SmNi3Ge3 (I4/mmm): theory against experiment

Volume
- calculated, r2SCAN: 15.09 Å³/atom
- expt.: 14.84 Å³/atom (diffraction)

Lattice constant c
- calculated, PBEsol: 24.91 Å
- expt.: 25.137 Å

Lattice constant a
- calculated, PBEsol: 4.11 Å
- expt.: 4.066 Å (diffraction)